Crystal	Symmetry	System	Theory	Remark	Result	lab value
Y5InSe4	I4/m	(100) surface, 9.2 Å film	r2SCAN meta-GGA	-	surface energy 0.86 J/m2	-
Ti3Pt2PdZn2Al	Amm2, No. 38	neutral missing platinum atom, 27-atom simulation cell	DFT (PBEsol)	-	density of states within about 0.4 eV of the Fermi level 0.745 states/eV per atom	-
YAgS2	P3m1, No. 156	neutral sulfur-on-silver antisite defect, 36-atom simulation cell	r2SCAN+D3(BJ)-ATM	doubtful: a label or description may not fit the structure that was computed	net spin moment of the cell 0.999 μB; largest spin moment on one atom 0.153 μB	-
Hf3Ru4Al	R-3m, No. 166	neutral aluminum-on-hafnium antisite defect (14-fold site), pure-element reservoirs, 32-atom supercell	r2SCAN+SOC	doubtful: it includes the strain energy of another functional's geometry	formation energy 0.66 eV	-
Ta3WMo2	P4/mmm, No. 123	-	r2SCAN meta-GGA	-	volume 16.7 Å³/atom	-
Mn3Ga2Al2	-	(100) film, about 8 Å thick (on the ordered crystal's own axes), with Sn for the outermost Al	r2SCAN meta-GGA	-	work function 4.51 eV	-
rhombohedral ScCuO2	-	-	r2SCANh	-	calculated widest gap near the Fermi level 3.329 eV; calculated gap between filled and empty levels 3.329 eV	optical gap 3.88 eV (3-layer polytype, powder, UV-vis absorption spectra)
ordered AlP0.2Sb0.8	I-4, No. 82	neutral antimony-on-aluminum antisite defect (next to 4 Sb), pure-element reservoirs, 40-atom supercell	PBEsol+D3(BJ)	doubtful: it includes the strain energy of another functional's geometry	formation energy 1.50 eV	-
Ag3AuSe2	R32, No. 155	zinc on the gold site, sublattice concentration 1/4	DFT (PBEsol)	-	substitution energy 0.16 eV	-
Ga6Al2As7Sb	Pmm2, No. 25	nitrogen on the arsenic site (site 3 of 4), sublattice concentration 1/14	HISS	-	calculated widest gap near the Fermi level 1.218 eV; calculated gap between filled and empty levels 1.218 eV	-
5H-CaAlSi	-	cadmium on the calcium site (site 3 of 3), sublattice concentration 1/15	DFT (PBEsol)	-	density of states within about 0.4 eV of the Fermi level 0.337 states/eV per atom	-
Ca2La3Ir2	C2/m, No. 12	(110) facet, t_film = 3.7 Å	DFT (PBEsol)	-	calculated band gap 0.00 eV	-
Co3Pd2CuSe8	R3m, No. 160	bismuth on the palladium site (4-fold site), sublattice concentration 1/4	vdW-DF-cx	doubtful: it includes the strain energy of another functional's geometry	substitution energy 1.30 eV	-
MgCdO2	Pmmn	(010) surface, 6.7 Å film	HSE06 hybrid DFT	-	electron affinity 2.99 eV	-
Ti4FeZn	P4/mmm, No. 123	(101) facet, t_film = 11.3 Å	r2SCAN meta-GGA	-	work function 3.23 eV	-
Co2PtNi2	-	(110) film, thickness ≈ 7 Å, indices referred to the ordered cell	r2SCAN meta-GGA	-	density of states within about 0.2 eV of the Fermi level 1.072 states/eV per atom; spin polarisation near the Fermi level -68.76 %; largest spin moment on one atom 2.097 μB	-
Mo4AlGeC2	P-6m2, No. 187	lead on the germanium site, sublattice concentration 1/4	DFT (PBEsol)	-	substitution energy 1.63 eV	-
HfPt3Se5Te3	P3m1, No. 156	arsenic on the selenium site (site 4 of 5), sublattice concentration 1/15	PET-OMat-S (machine-learned potential)	doubtful: it includes the strain energy of another functional's geometry	substitution energy 0.32 eV	-
Al8C2S5O3	P1, No. 1	-	DFT (PBEsol)	-	electron effective mass 0.30 m_e	-
Na3Ba3PBi2	P-62m, No. 189	(10-10) facet, t_film = 7.2 Å	DFT (PBEsol)	-	surface energy 0.61 J/m2	-
TiNiAl2	-	(001) film, thickness ≈ 12 Å, indices referred to the ordered cell	DFT-LDA	-	work function 4.06 eV	-
LaPt4Ni	P6/mmm, No. 191	-	r2SCAN-L	-	formation energy -0.75 eV/atom	-
CsCl-type RuSi	-	-	mBEEF	-	density of states within about 0.4 eV of the Fermi level 0.141 states/eV per atom	-
Ta3Mo	Fm-3m, No. 225	(110) facet, t_film = 4.6 Å	vdW-DF3-opt2	-	density of states within about 0.2 eV of the Fermi level 1.417 states/eV per atom	-
Zr2Ge	P-62m, No. 189	-	r2SCAN meta-GGA	-	lattice constant a 7.447 Å; lattice constant c 3.810 Å; density 6.943 g/cm³; mean distance to the nearest neighbour 2.812 Å; mean distance from Zr to its 11 nearest neighbours 3.085 Å	-
TiRuRhAl	F-43m, No. 216	(110) facet, t_film = 6.4 Å	r2SCAN+rVV10	-	work function 4.57 eV	-
Sc6Ga2N	Fm-3m, No. 225	germanium on the gallium site, sublattice concentration 1/8	DFT (PBEsol)	-	density of states within about 0.4 eV of the Fermi level 0.858 states/eV per atom	-
cubic KTaO3	-	yttrium on the tantalum site, sublattice concentration 1/7	r2SCAN meta-GGA	-	lattice constant a 4.063 Å; mean distance from the doped site to its 6 nearest neighbours 2.205 Å; change in volume per atom 5.133 %	-
TiVO4	P21/m, No. 11	(010) facet, t_film = 5.5 Å	HSE06 hybrid DFT	-	surface energy 0.36 J/m2	-
HfAgGe2	P4/nmm, No. 129	(100) facet, t_film = 7.7 Å	r2SCAN meta-GGA	-	density of states within about 0.2 eV of the Fermi level 0.507 states/eV per atom	-
LiFeCl4	I-4, No. 82	-	SCAN+rVV10	-	calculated band gap 2.02 eV	-
Hf4TiC2N3	Immm, No. 71	chlorine on the carbon site, sublattice concentration 1/6	HSE06 hybrid DFT	doubtful: it includes the strain energy of another functional's geometry	substitution energy 3.05 eV	-